DFT results

Task: estimate the EAM (force field) result for WPt2Cu (P4/mmm).
Answer: mean atomic volume 14.7 Å³ per atom

Q: What does r²SCAN give for Ba2LaTaO6 (R-3) (-2.4% biaxial strain in the (10-10) plane)?
A: The mean atomic volume is 15.8 Å³ per atom.

Task: estimate the PET-MAD-S 1.6+D3(BJ) (machine-learned potential) result for cubic InNaCs2H6 (Fm-3m).
Answer: mean atomic volume 17.0 Å³ per atom

Task: estimate the SG4 result for orthorhombic RuNb (Pmmn).
Answer: mean atomic volume 15.6 Å³ per atom
In the lab, RuNb (P4/mmm) shows a volume of 15.21 Å³/atom (diffraction).

Task: estimate the HSE result for tetragonal CdK2GeS4 (I-4).
Answer: mean atomic volume 27.6 Å³ per atom

Q: What does GGA-PBEsol give for orthorhombic PdSbSe (Pmn2_1)?
A: The mean atomic volume is 21.8 Å³ per atom.
When PdSbSe (P213) is measured, the volume is 21.08 Å³/atom (diffraction).

Task: estimate the GGA-PBEsol result for orthorhombic In3B2As5 (Imm2).
Answer: mean atomic volume 21.3 Å³ per atom

Task: estimate the HSE result for Mg6In2C (P4/mmm).
Answer: mean atomic volume 20.0 Å³ per atom